DFT results

[phonons alone in r²SCAN, at 300 K] Ti₃ON in R3c: mean free path of electrons at 300 K in r2SCAN, with any correction for spin-orbit coupling = 2.3 nm, phonon-limited resistivity at 300 K = 72.92 μΩ cm
[r2SCAN meta-GGA] olivine-type LiScSiO₄: volume = 10.7 Å³ per atom [experiment: volume = 10.70 Å³/atom (diffraction)]